Calculated properties

cubic GeTe [Fm$\bar{3}$m] by PW91 -> volume 27.2 A^3/atom; vs observed: volume 27.16 Å³/atom (diffraction)
Ba2TiZrO6 [P4/mmm] by DFT (r2SCAN) (remark: doubtful) -> directionally averaged hole effective mass (harmonic mean) 1.353 m_e